Computed values

Formula	Space group	Case	Functional	Remark	Calculated band gap [eV]	lab value
CaAg2Ge2	I4/mmm, No. 139	+4.5% (001) biaxial strain	HSE03	-	0.00	-
MgInSnSb	P4mm, No. 99	-1.5% uniaxial strain parallel to [001]	DFT-HSE06	-	0.00	-
NiO2	P6_3mc, No. 186	-	HSE06+D3(BJ)	-	2.71	-
Gd2AgZn	P4/mmm	-2% biaxial strain in the (001) plane	DFT-HSE06	-	0.00	-
HgBr2	Cmc2_1, No. 36	at 1.5 gigapascals	HSE06@PBE	-	2.88	HgBr2 (Cmc21) at ambient pressure: band gap = 3.6 eV (diffuse reflectance)
Ba5Ga5Sn	P-6m2, No. 187	+2.4% (0001) biaxial strain	HSEsol+SOC	-	0.00	-
antifluorite Be2Si	-	-	TM	-	0.00	-
NaCaLuH6	P-6, No. 174	+0.8% (11-20) biaxial strain	MN15	-	5.94	-
MgY2HfO6	R3, No. 146	-	DD-r2SCANH	-	7.50	-
YMnNiP2	I-4m2, No. 119	-	N12-SX	-	0.00	-
Mg3Al2O6	R3m, No. 160	-	DFT-r2SCAN	-	4.48	-
C6H5NS3	P21/m	at 1 GPa	DFT-r2SCAN	-	1.25	-
Pd5Cu3	P6_3/mcm, No. 193	-	DFT-HSE06	-	0.00	-
MoMnFeAl	F-43m	-	DFT-HSE06	-	0.00	-
Mg3Al2SiO8	Cm, No. 8	-0.5% (010) biaxial strain	DFT-HSE06	-	5.38	-
Ca3ZnO	Pm-3m, No. 221	-1% (110) biaxial strain	HISS	-	0.00	-
Li3TaO4	I-43m, No. 217	-	DFT-r2SCAN	-	5.03	Li3TaO4 (alloy, Fm-3m): band gap = 4.65 eV
Lu2NiZnO6	C2/m, No. 12	-	DFT-HSE06	-	2.44	-
21R-SiC	-	-	vdW-DF3-opt2	-	1.86	band gap = 2.86 eV (21R, exciton energy gap, at 4.2 or 6 K)
Au4CuBi4	I-42m, No. 121	-	v2-sregTM	-	0.00	-
PdPtCu2O4	P2/m, No. 10	-1% uniaxial strain parallel to [001]	r2SCAN+rVV10	-	0.00	-
D022 VAl3	-	+1% (110) biaxial strain	DFT-HSE06	-	0.00	-
CsKPdSe2	Imm2, No. 44	-	DD-RSH-CAM+SOC	-	2.20	-
C2H4N2O2	P21/c	-	DD-RSH-CAM	-	7.18	-
MnRh2S4	Fd-3m, No. 227	-	vdW-DF2	-	0.53	-
YLuN2	P-3m1, No. 164	at 16 gigapascals	MS1	doubtful: the gap is so narrow that the bands may be crossed or inverted	0.09	-
InBP2	P3m1, No. 156	-	DFT-r2SCAN	-	0.00	-
SbTeSe3	P2_1/m, No. 11	at 3 gigapascals	DFT-r2SCAN	-	0.00	-
Ca2NiAu3Ga4	P-4m2	-	DFT (LDA)	-	0.00	-
Sr2HfPtO6	Fm-3m, No. 225	-	DFT (LDA)	-	1.91	-
CaAgSb	Pnma, No. 62	+1% (001) biaxial strain	ωB97X	-	4.29	-
Kr	P6_3/mmc, No. 194	at 8 gigapascals	MS-B86bl	-	8.98	Kr (solid) at ambient pressure: band gap = 11.6 eV (ionization to conduction band bottom)